Relaxed structures from a DFT study of interstitial Pd in LiTaO3 (R3c)

They can include metastable forms and reference structures, such as a clean host or a free molecule. Learned potentials proposed many of the starting structures, and made any amorphous part.

A periodic cell (Li38O114PdTa38, charge +2, atomic moments summing to 1.9 μB), relaxed in r2SCAN:
191
Lattice="7.706 10.3812 4.6005 12.8434 -1.483 -4.6005 -5.1374 11.8642 -4.6005" pbc="T T T"
Li 7.708 10.377 -8.718
O 8.345 8.938 -7.478
O 6.153 10.545 -7.498
O 8.631 11.633 -7.491
Li 5.131 8.908 -6.86
Li 10.278 8.893 -6.859
Li 7.715 13.34 -6.878
Ta 10.289 5.928 -6.159
Ta 2.572 10.363 -6.178
Ta 10.268 14.821 -6.174
Ta 7.699 10.39 -6.088
O 12.185 2.997 -5.218
O 9.274 4.61 -5.215
O 6.778 5.718 -5.221
O 11.93 5.719 -5.218
O 4.488 7.456 -5.222
O 9.637 7.463 -5.22
O 6.707 9.042 -5.191
O 1.56 9.057 -5.218
O 11.838 9.052 -5.225
O -0.911 10.205 -5.217
O 4.216 10.162 -5.223
O 9.358 10.185 -5.188
O 1.923 11.91 -5.235
O 7.036 11.914 -5.188
O 12.197 11.908 -5.223
O 4.127 13.509 -5.228
O 9.26 13.506 -5.22
O 6.788 14.624 -5.225
O 11.927 14.606 -5.237
O 9.646 16.363 -5.225
O 11.87 17.957 -5.219
Li 10.269 2.966 -4.566
Li 2.564 7.408 -4.568
Li 7.71 7.399 -4.566
Li 12.846 7.407 -4.571
Li 0.008 11.869 -4.556
Li 5.118 11.862 -4.577
Li 10.273 11.869 -4.572
Li 7.725 16.306 -4.573
Li 12.826 16.29 -4.568
Ta 10.283 -0.001 -3.875
Ta 7.698 4.427 -3.89
Ta 12.848 4.442 -3.868
Ta 0 8.884 -3.865
Ta 5.118 8.883 -3.867
Ta 10.286 8.886 -3.865
Ta -2.582 13.343 -3.884
Ta 2.538 13.343 -3.914
Ta 12.845 13.342 -3.881
Ta 7.701 13.369 -3.866
Ta 10.274 17.793 -3.875
Ta 15.416 17.796 -3.815
O 3.507 17.506 -2.984
O 8.647 -0.214 -2.923
O 5.79 1.524 -2.925
O 10.937 1.525 -2.935
O 3.57 3.114 -2.932
O 8.713 3.118 -2.929
O 13.845 3.113 -2.921
O 6.054 4.228 -2.922
O 11.197 4.235 -2.928
O 3.199 5.97 -2.927
O 8.345 5.972 -2.926
O 13.494 5.975 -2.922
O 0.988 7.561 -2.921
O 6.129 7.561 -2.921
O 11.289 7.565 -2.915
O -1.658 8.687 -2.929
O 3.47 8.68 -2.921
O 8.631 8.675 -2.926
O 13.765 8.694 -2.926
O 0.639 10.424 -2.921
O 5.763 10.428 -2.928
O 10.932 10.429 -2.927
O 16.054 10.434 -2.935
O -1.576 12.009 -2.936
O 3.554 12.014 -2.937
O 8.712 12.036 -2.932
O 13.845 12.025 -2.915
O 0.908 13.135 -2.935
O 11.19 13.149 -2.928
O 16.325 13.142 -2.924
O 6.04 13.156 -2.931
O -1.941 14.859 -2.929
O 3.208 14.856 -2.915
O 8.352 14.893 -2.916
O 13.488 14.883 -2.937
O 0.994 16.471 -2.916
O 6.152 16.478 -2.929
O 11.284 16.472 -2.926
O 16.398 16.473 -2.905
O 8.633 17.594 -2.923
O 13.762 17.608 -2.917
O 10.923 19.328 -2.926
Li 7.703 10.377 -2.394
Li 7.717 1.474 -2.278
Li -0.008 5.92 -2.267
Li 5.125 5.917 -2.288
Li 10.28 5.919 -2.293
Li 15.408 5.915 -2.278
Li 2.55 10.363 -2.28
Li 12.846 10.383 -2.271
Li -0.023 14.815 -2.269
Li 5.144 14.838 -2.273
Li 10.27 14.842 -2.27
Li 15.403 14.819 -2.302
Li 7.714 19.272 -2.27
Ta 5.126 2.935 -1.601
Ta -0.009 2.978 -1.588
Ta 10.28 2.957 -1.588
Ta 2.555 7.398 -1.579
Ta 7.708 7.373 -1.605
Ta 12.867 7.423 -1.589
Ta 17.913 7.441 -1.605
Ta -0.021 11.859 -1.589
Ta 5.078 11.882 -1.627
Ta 10.294 11.884 -1.608
Ta 15.428 11.861 -1.584
Ta 2.565 16.247 -1.595
Ta 7.704 16.323 -1.574
Ta 12.837 16.305 -1.572
Ta 5.203 20.792 -1.601
O 7.029 8.941 -0.669
O 9.276 10.524 -0.681
O 6.786 11.711 -0.683
O 1.815 0.023 -0.633
O 4.111 1.618 -0.636
O 1.637 2.742 -0.632
O 6.772 2.76 -0.62
O 4.473 4.473 -0.633
O 9.645 4.499 -0.644
O 1.551 6.073 -0.629
O 6.697 6.08 -0.624
O 11.859 6.089 -0.624
O 4.202 7.181 -0.64
O 9.345 7.209 -0.622
O 14.51 7.205 -0.633
O 1.928 8.94 -0.619
O 12.202 8.938 -0.616
O 17.319 8.952 -0.629
O 4.142 10.544 -0.62
O 14.417 10.537 -0.623
O 19.601 10.453 -0.636
O 17.083 11.646 -0.633
O 1.645 11.658 -0.633
O 11.923 11.652 -0.625
O 4.482 13.402 -0.63
O 9.626 13.387 -0.623
O 14.77 13.382 -0.617
O 1.572 14.96 -0.62
O 6.692 15.005 -0.619
O 11.835 14.98 -0.626
O 4.203 16.114 -0.622
O 9.35 16.102 -0.619
O 1.904 17.821 -0.605
O 7.058 17.866 -0.636
O 4.171 19.44 -0.602
O 1.679 20.675 -0.621
Li 2.544 4.43 0.029
Li 7.723 4.454 0.018
Li 5.115 8.858 0.005
Li 10.262 8.891 0.011
Li 15.409 8.895 0.046
Li 2.569 13.336 0.048
Li 12.843 13.34 0.029
Li 7.704 13.383 0.024
Li 5.147 17.784 0.034
Ta 7.671 10.421 0.5
Ta 5.102 5.876 0.682
Ta 10.318 5.922 0.674
Ta 2.552 10.404 0.69
Ta 12.864 10.373 0.703
Ta 5.134 14.833 0.721
Ta 10.274 14.824 0.714
O 5.699 7.476 1.615
O 8.724 9.173 1.641
O 3.473 5.705 1.667
O 10.889 7.472 1.678
O 3.571 9.078 1.681
O 13.852 9.053 1.672
O 6.126 10.167 1.691
O 11.21 10.191 1.693
O 8.302 11.865 1.68
O 6.126 13.503 1.68
O 8.618 14.596 1.674
O 5.77 16.364 1.678
Li 5.134 11.872 2.3
Li 10.252 11.882 2.29
Pd 7.707 7.42 2.447
Li 7.714 10.431 3.027

A periodic cell (Li38O114PdTa38, charge +4), relaxed in r2SCAN with forces of up to 0.12 eV/Å left:
191
Lattice="7.706 10.3812 4.6005 12.8434 -1.483 -4.6005 -5.1374 11.8642 -4.6005" pbc="T T T"
Li 7.759 10.417 -8.727
O 8.37 8.942 -7.495
O 6.176 10.53 -7.516
O 8.642 11.64 -7.492
Li 7.72 13.354 -6.859
Li 5.123 8.92 -6.845
Li 10.293 8.893 -6.841
Ta 10.305 5.919 -6.159
Ta 2.573 10.353 -6.19
Ta 10.278 14.821 -6.171
Ta 7.701 10.406 -6.087
O 12.188 2.984 -5.207
O 9.272 4.607 -5.227
O 6.778 5.712 -5.233
O 11.935 5.713 -5.219
O 4.489 7.457 -5.229
O 9.645 7.46 -5.231
O 1.543 9.072 -5.219
O 6.708 9.05 -5.201
O 11.845 9.061 -5.23
O -0.953 10.202 -5.2
O 4.21 10.163 -5.23
O 9.362 10.181 -5.2
O 1.924 11.919 -5.234
O 7.043 11.922 -5.188
O 12.217 11.92 -5.225
O 4.132 13.515 -5.231
O 9.268 13.509 -5.214
O 6.789 14.631 -5.219
O 11.936 14.606 -5.236
O 9.648 16.368 -5.234
O 11.87 17.957 -5.231
Li 10.262 2.97 -4.559
Li 2.57 7.42 -4.564
Li 7.713 7.401 -4.568
Li 12.844 7.403 -4.584
Li 5.125 11.864 -4.602
Li 10.278 11.863 -4.574
Li 7.735 16.308 -4.582
Li 12.807 16.305 -4.592
Li 0.002 11.859 -4.541
Ta 2.523 13.331 -3.955
Ta 10.3 0.007 -3.864
Ta 7.701 4.431 -3.891
Ta 12.852 4.435 -3.865
Ta 0 8.873 -3.853
Ta 5.12 8.883 -3.871
Ta 10.288 8.886 -3.871
Ta -2.576 13.36 -3.891
Ta 7.71 13.375 -3.861
Ta 12.836 13.352 -3.865
Ta 10.276 17.789 -3.884
Ta 15.417 17.79 -3.743
O -1.682 8.684 -2.95
O 3.243 14.903 -2.956
O 13.501 14.902 -2.952
O 8.651 -0.222 -2.931
O 5.783 1.517 -2.925
O 10.933 1.525 -2.918
O 3.573 3.124 -2.926
O 8.722 3.127 -2.928
O 13.861 3.116 -2.923
O 6.058 4.223 -2.925
O 11.199 4.242 -2.914
O 3.205 5.965 -2.909
O 8.348 5.974 -2.936
O 13.489 5.968 -2.914
O 0.99 7.565 -2.906
O 6.133 7.563 -2.932
O 11.297 7.568 -2.921
O 3.475 8.67 -2.92
O 8.629 8.677 -2.938
O 13.78 8.689 -2.928
O 0.635 10.431 -2.932
O 5.758 10.432 -2.932
O 10.92 10.43 -2.924
O 16.061 10.413 -2.928
O -1.563 12.026 -2.937
O 3.549 12.033 -2.94
O 8.708 12.032 -2.917
O 13.86 12.03 -2.926
O 11.198 13.147 -2.91
O 16.34 13.131 -2.921
O 0.925 13.155 -2.931
O 6.05 13.155 -2.925
O -1.935 14.872 -2.936
O 8.348 14.902 -2.916
O 16.389 16.446 -2.913
O 1.016 16.463 -2.93
O 6.121 16.502 -2.912
O 11.288 16.473 -2.935
O 8.631 17.589 -2.931
O 13.753 17.626 -2.923
O 3.449 17.704 -2.918
O 10.912 19.331 -2.927
Li 7.689 10.363 -2.478
Li 7.737 1.478 -2.318
Li 0.008 5.919 -2.265
Li 5.148 5.919 -2.321
Li 10.277 5.938 -2.33
Li 15.378 5.885 -2.287
Li 2.54 10.349 -2.327
Li 12.838 10.398 -2.311
Li -0.035 14.825 -2.26
Li 5.189 14.836 -2.286
Li 10.266 14.843 -2.273
Li 7.728 19.255 -2.267
Li 15.403 14.804 -2.24
Ta 17.835 7.45 -1.669
Ta 5.247 20.863 -1.655
Ta 5.123 2.923 -1.618
Ta -0.013 2.972 -1.587
Ta 10.279 2.979 -1.573
Ta 2.572 7.394 -1.567
Ta 7.711 7.377 -1.612
Ta 12.885 7.436 -1.606
Ta -0.033 11.87 -1.602
Ta 5.054 11.898 -1.649
Ta 10.284 11.874 -1.593
Ta 15.443 11.868 -1.597
Ta 2.603 16.183 -1.647
Ta 7.709 16.334 -1.576
Ta 12.824 16.296 -1.567
O 7.025 8.941 -0.677
O 6.769 11.71 -0.664
O 1.92 17.914 -0.714
O 4.085 19.41 -0.716
O 1.733 20.59 -0.729
O 1.807 0.017 -0.635
O 4.113 1.609 -0.645
O 1.644 2.738 -0.639
O 6.775 2.767 -0.628
O 4.493 4.469 -0.613
O 9.623 4.505 -0.596
O 1.557 6.072 -0.624
O 6.699 6.079 -0.642
O 11.852 6.112 -0.607
O 4.217 7.2 -0.594
O 9.35 7.215 -0.636
O 14.518 7.211 -0.64
O 1.927 8.938 -0.627
O 12.205 8.941 -0.625
O 17.35 8.922 -0.621
O 19.606 10.442 -0.634
O 4.143 10.545 -0.628
O 9.288 10.51 -0.625
O 14.422 10.537 -0.617
O 17.091 11.624 -0.637
O 1.649 11.661 -0.633
O 11.924 11.656 -0.63
O 4.473 13.408 -0.635
O 9.623 13.382 -0.614
O 14.782 13.378 -0.625
O 1.585 15.005 -0.611
O 6.686 15.009 -0.633
O 11.832 14.979 -0.625
O 4.205 16.123 -0.624
O 9.347 16.108 -0.608
O 7.061 17.877 -0.642
Li 7.694 4.45 -0.063
Li 5.113 8.883 -0.08
Li 10.297 8.88 -0.07
Li 2.539 4.429 0.025
Li 12.844 13.346 0.013
Li 7.701 13.41 0.009
Li 5.162 17.772 0.007
Li 15.428 8.892 0.062
Li 2.564 13.355 0.063
Ta 7.636 10.437 0.475
Ta 2.539 10.43 0.644
Ta 5.118 5.853 0.67
Ta 10.339 5.952 0.662
Ta 12.895 10.377 0.663
Ta 5.146 14.833 0.714
Ta 10.269 14.83 0.714
O 3.584 9.028 1.628
O 11.163 10.202 1.65
O 3.512 5.727 1.686
O 5.893 7.439 1.674
O 10.897 7.495 1.67
O 8.606 9.021 1.701
O 13.835 9.062 1.678
O 6.106 10.162 1.681
O 8.307 11.811 1.701
O 6.144 13.499 1.669
O 8.619 14.576 1.672
O 5.779 16.361 1.673
Li 5.134 11.88 2.296
Li 10.244 11.921 2.271
Pd 7.708 7.429 2.595
Li 7.691 10.426 3.011

A periodic cell (Li38O114PdTa38), relaxed in r2SCAN with forces of up to 0.10 eV/Å left:
191
Lattice="7.706 10.3812 4.6005 12.8434 -1.483 -4.6005 -5.1374 11.8642 -4.6005" pbc="T T T"
Li 7.694 10.374 -8.707
O 8.336 8.948 -7.456
O 6.143 10.568 -7.476
O 8.628 11.636 -7.491
Li 5.135 8.918 -6.852
Li 10.263 8.879 -6.863
Li 7.735 13.345 -6.865
Ta 10.268 5.926 -6.178
Ta 2.566 10.371 -6.178
Ta 10.291 14.84 -6.195
Ta 7.712 10.369 -6.093
O 12.194 2.998 -5.23
O 9.28 4.601 -5.218
O 6.781 5.721 -5.217
O 11.931 5.719 -5.234
O 4.469 7.453 -5.197
O 9.64 7.464 -5.22
O 1.564 9.046 -5.235
O 6.705 9.04 -5.184
O 11.832 9.039 -5.233
O -0.936 10.173 -5.235
O 4.221 10.159 -5.227
O 9.362 10.194 -5.17
O 1.917 11.892 -5.239
O 7.043 11.91 -5.188
O 12.194 11.902 -5.239
O 4.137 13.503 -5.227
O 9.26 13.516 -5.235
O 6.797 14.617 -5.235
O 11.91 14.615 -5.208
O 9.653 16.374 -5.236
O 11.894 17.966 -5.201
Li 10.284 2.966 -4.579
Li 2.548 7.399 -4.561
Li 7.714 7.39 -4.575
Li 12.855 7.401 -4.601
Li -0.006 11.849 -4.58
Li 5.124 11.856 -4.583
Li 10.285 11.89 -4.583
Li 7.754 16.287 -4.58
Li 12.788 16.295 -4.49
Ta 10.275 -0.011 -3.887
Ta 7.696 4.414 -3.894
Ta 12.851 4.449 -3.889
Ta -0.011 8.886 -3.886
Ta 5.116 8.887 -3.865
Ta 10.297 8.877 -3.864
Ta -2.587 13.333 -3.889
Ta 12.891 13.347 -3.909
Ta 2.552 13.354 -3.88
Ta 7.714 13.357 -3.877
Ta 10.29 17.807 -3.882
Ta 15.394 17.806 -3.879
O 10.946 1.531 -2.953
O 16.058 10.468 -2.956
O 0.894 13.107 -2.954
O 6.212 16.457 -2.978
O 3.643 17.342 -2.983
O 8.645 -0.2 -2.92
O 5.79 1.513 -2.93
O 3.574 3.108 -2.933
O 8.711 3.107 -2.932
O 13.855 3.127 -2.934
O 6.052 4.216 -2.934
O 11.205 4.231 -2.948
O 3.2 5.97 -2.948
O 8.351 5.969 -2.948
O 13.516 5.983 -2.947
O 11.284 7.543 -2.921
O 0.999 7.563 -2.938
O 6.137 7.57 -2.924
O -1.644 8.686 -2.922
O 3.475 8.696 -2.909
O 8.633 8.662 -2.926
O 13.735 8.716 -2.946
O 0.64 10.411 -2.931
O 5.778 10.424 -2.923
O 10.944 10.406 -2.916
O -1.586 11.997 -2.946
O 3.566 11.992 -2.941
O 8.714 12.018 -2.939
O 13.846 12.016 -2.919
O 11.198 13.124 -2.944
O 6.053 13.158 -2.924
O 16.319 13.162 -2.92
O -1.943 14.837 -2.918
O 3.184 14.812 -2.883
O 8.38 14.874 -2.923
O 13.468 14.87 -2.904
O 0.94 16.303 -2.933
O 11.291 16.476 -2.933
O 16.414 16.505 -2.893
O 8.655 17.602 -2.917
O 13.762 17.62 -2.868
O 10.943 19.334 -2.933
O 16.344 7.683 -2.824
Li 7.714 10.368 -2.418
Li 7.7 1.473 -2.254
Li -0.008 5.93 -2.282
Li 5.127 5.92 -2.261
Li 10.281 5.895 -2.334
Li 15.464 5.914 -2.299
Li 2.536 10.366 -2.275
Li 12.851 10.395 -2.259
Li -0.021 14.759 -2.262
Li 10.299 14.839 -2.293
Li 5.098 14.872 -2.276
Li 15.402 14.853 -2.346
Li 7.715 19.283 -2.257
Ta 5.124 2.941 -1.588
Ta 10.296 2.93 -1.605
Ta -0.005 2.973 -1.602
Ta 2.568 7.393 -1.582
Ta 7.716 7.362 -1.608
Ta 12.893 7.438 -1.615
Ta 17.997 7.444 -1.562
Ta -0.016 11.851 -1.595
Ta 5.095 11.882 -1.623
Ta 10.312 11.891 -1.625
Ta 15.424 11.857 -1.586
Ta 7.708 16.31 -1.589
Ta 12.849 16.325 -1.569
Ta 2.507 16.412 -1.612
Ta 5.111 20.721 -1.587
O 9.672 4.495 -0.691
O 6.684 5.985 -0.748
O 4.217 7.131 -0.68
O 9.379 7.188 -0.663
O 7.029 8.925 -0.667
O 9.284 10.521 -0.684
O 1.638 11.665 -0.652
O 6.783 11.695 -0.666
O 1.814 0.016 -0.631
O 4.112 1.611 -0.644
O 1.641 2.748 -0.631
O 6.791 2.731 -0.643
O 4.493 4.46 -0.619
O 1.558 6.067 -0.643
O 11.907 6.069 -0.649
O 14.515 7.214 -0.635
O 1.947 8.933 -0.612
O 12.207 8.927 -0.624
O 17.314 8.98 -0.628
O 4.145 10.543 -0.61
O 14.42 10.534 -0.633
O 19.609 10.459 -0.636
O 11.927 11.644 -0.625
O 17.084 11.661 -0.638
O 4.481 13.39 -0.625
O 9.627 13.374 -0.627
O 14.761 13.382 -0.623
O 1.556 14.996 -0.622
O 6.684 15.005 -0.635
O 11.833 14.978 -0.632
O 4.163 16.106 -0.62
O 9.353 16.091 -0.628
O 7.053 17.844 -0.644
O 4.144 19.429 -0.569
O 1.662 20.707 -0.519
O 1.852 17.776 -0.424
Li 2.581 4.448 0.039
Li 7.776 4.377 -0.04
Li 5.087 8.844 -0.043
Li 10.285 8.901 0.028
Li 15.418 8.904 0.03
Li 12.848 13.337 0.028
Li 2.56 13.365 -0.006
Li 7.687 13.385 0.029
Li 5.122 17.781 0.042
Ta 7.704 10.401 0.523
Ta 10.381 5.917 0.628
Ta 5.211 5.879 0.709
Ta 2.57 10.402 0.708
Ta 12.845 10.365 0.723
Ta 10.283 14.819 0.7
Ta 5.107 14.85 0.703
O 5.447 7.625 1.553
O 3.527 5.677 1.671
Pd 7.429 7.065 1.727
O 10.887 7.453 1.666
O 13.864 9.04 1.66
O 8.725 9.172 1.669
O 6.152 10.186 1.723
O 11.216 10.16 1.691
O 8.314 11.869 1.677
O 6.125 13.522 1.672
O 8.626 14.595 1.661
O 5.771 16.371 1.661
Li 5.133 11.873 2.289
Li 10.27 11.857 2.291
Li 7.719 10.379 3.039

A periodic cell (Li38O114PdTa38, charge +1, atomic moments summing to 1 μB), relaxed in r2SCAN:
191
Lattice="7.706 10.3812 4.6005 12.8434 -1.483 -4.6005 -5.1374 11.8642 -4.6005" pbc="T T T"
Li 7.703 10.401 -8.686
O 6.149 10.58 -7.454
O 8.638 11.639 -7.478
O 8.359 8.944 -7.442
Li 5.145 8.906 -6.868
Li 10.277 8.895 -6.853
Li 7.71 13.339 -6.874
Ta 10.271 5.937 -6.171
Ta 2.573 10.365 -6.181
Ta 10.268 14.823 -6.18
Ta 7.708 10.383 -6.076
O 12.188 3.004 -5.225
O 9.268 4.612 -5.219
O 6.779 5.72 -5.213
O 11.922 5.723 -5.224
O 4.486 7.456 -5.214
O 9.636 7.467 -5.21
O 6.709 9.041 -5.178
O 11.837 9.048 -5.223
O 1.561 9.052 -5.225
O -0.921 10.196 -5.221
O 4.217 10.162 -5.221
O 9.366 10.194 -5.167
O 1.917 11.899 -5.241
O 7.042 11.915 -5.177
O 12.195 11.906 -5.225
O 4.126 13.506 -5.227
O 9.261 13.508 -5.222
O 6.793 14.617 -5.231
O 11.923 14.608 -5.237
O 9.651 16.365 -5.227
O 11.893 17.954 -5.211
O 14.466 19.321 -5.003
Li 10.273 2.964 -4.569
Li 2.561 7.407 -4.572
Li 7.711 7.399 -4.562
Li 12.849 7.409 -4.573
Li 0.003 11.862 -4.558
Li 5.121 11.861 -4.577
Li 10.28 11.876 -4.569
Li 7.735 16.301 -4.573
Li 12.823 16.283 -4.542
Ta 10.273 -0.021 -3.888
Ta 7.697 4.424 -3.89
Ta 12.846 4.448 -3.878
Ta -0.004 8.888 -3.874
Ta 5.116 8.885 -3.863
Ta 10.294 8.885 -3.86
Ta -2.579 13.336 -3.88
Ta 2.54 13.34 -3.9
Ta 12.86 13.343 -3.891
Ta 7.703 13.368 -3.864
Ta 10.289 17.797 -3.879
Ta 15.401 17.842 -3.855
O 3.583 17.357 -2.995
O 8.639 -0.215 -2.927
O 5.791 1.52 -2.924
O 10.93 1.527 -2.949
O 3.571 3.112 -2.934
O 8.709 3.113 -2.931
O 13.841 3.117 -2.925
O 6.053 4.229 -2.92
O 11.198 4.232 -2.941
O 3.199 5.973 -2.937
O 8.343 5.972 -2.925
O 13.505 5.979 -2.931
O 0.987 7.56 -2.929
O 6.128 7.563 -2.915
O 11.289 7.557 -2.912
O -1.653 8.691 -2.926
O 3.465 8.687 -2.922
O 8.635 8.674 -2.917
O 13.758 8.698 -2.926
O 0.64 10.419 -2.923
O 5.768 10.427 -2.925
O 10.942 10.424 -2.918
O 16.052 10.453 -2.942
O -1.578 12.005 -2.937
O 3.558 11.998 -2.939
O 8.716 12.033 -2.932
O 13.843 12.026 -2.915
O 0.896 13.123 -2.943
O 11.194 13.145 -2.932
O 6.042 13.161 -2.927
O 16.323 13.153 -2.92
O 3.182 14.81 -2.878
O -1.937 14.857 -2.928
O 8.369 14.886 -2.914
O 13.487 14.88 -2.931
O 0.991 16.474 -2.917
O 6.195 16.463 -2.949
O 11.29 16.469 -2.928
O 16.406 16.507 -2.916
O 8.652 17.597 -2.916
O 13.768 17.597 -2.898
O 10.936 19.329 -2.929
Li 7.707 10.38 -2.392
Li 7.717 1.469 -2.273
Li -0.013 5.924 -2.268
Li 5.119 5.919 -2.295
Li 10.283 5.906 -2.294
Li 15.441 5.934 -2.277
Li 2.547 10.365 -2.262
Li 12.854 10.381 -2.268
Li -0.013 14.812 -2.267
Li 5.134 14.848 -2.275
Li 10.281 14.842 -2.272
Li 15.412 14.85 -2.322
Li 7.711 19.27 -2.274
Ta 5.13 2.929 -1.603
Ta 10.287 2.938 -1.602
Ta -0.004 2.98 -1.59
Ta 2.547 7.402 -1.585
Ta 7.711 7.374 -1.601
Ta 12.874 7.415 -1.59
Ta 18.022 7.413 -1.563
Ta -0.007 11.856 -1.581
Ta 5.08 11.88 -1.621
Ta 10.302 11.888 -1.611
Ta 15.427 11.865 -1.583
Ta 2.559 16.298 -1.582
Ta 7.707 16.321 -1.579
Ta 12.844 16.311 -1.573
Ta 5.175 20.766 -1.598
O 9.663 4.497 -0.68
O 4.2 7.17 -0.667
O 7.028 8.94 -0.663
O 9.278 10.525 -0.683
O 6.788 11.711 -0.678
O 1.82 0.026 -0.63
O 4.113 1.618 -0.637
O 1.639 2.747 -0.629
O 6.773 2.756 -0.619
O 4.467 4.469 -0.637
O 1.549 6.072 -0.638
O 6.701 6.075 -0.622
O 11.877 6.077 -0.634
O 9.346 7.201 -0.617
O 14.518 7.202 -0.634
O 1.935 8.94 -0.613
O 12.206 8.933 -0.616
O 17.326 8.963 -0.644
O 4.146 10.545 -0.613
O 14.417 10.539 -0.625
O 19.609 10.467 -0.625
O 1.646 11.657 -0.637
O 11.925 11.651 -0.622
O 17.08 11.656 -0.633
O 4.485 13.401 -0.627
O 9.627 13.384 -0.625
O 14.761 13.383 -0.613
O 1.569 14.965 -0.624
O 6.693 15.007 -0.617
O 11.837 14.977 -0.627
O 4.194 16.118 -0.606
O 9.356 16.099 -0.622
O 1.875 17.83 -0.587
O 7.054 17.86 -0.639
O 4.14 19.451 -0.61
Li 2.539 4.429 0.03
Li 7.749 4.435 0.027
Li 5.094 8.85 0.023
Li 10.271 8.891 0.017
Li 15.426 8.893 0.021
Li 2.567 13.338 0.038
Li 12.841 13.34 0.03
Li 7.702 13.385 0.028
Li 5.127 17.796 0.045
Ta 7.683 10.419 0.509
Ta 5.098 5.87 0.668
Ta 10.321 5.902 0.669
Ta 2.572 10.387 0.723
Ta 12.859 10.364 0.706
Ta 5.131 14.834 0.724
Ta 10.278 14.824 0.709
O 5.598 7.514 1.573
O 8.73 9.196 1.645
O 3.468 5.697 1.656
O 10.883 7.46 1.68
O 13.854 9.044 1.667
O 3.572 9.121 1.723
O 6.149 10.173 1.718
O 11.215 10.181 1.692
O 8.307 11.878 1.677
O 6.122 13.504 1.684
O 8.621 14.602 1.67
O 5.77 16.366 1.679
Pd 7.604 7.409 2.312
Li 5.117 11.854 2.315
Li 10.259 11.873 2.294
Li 7.72 10.422 3.051
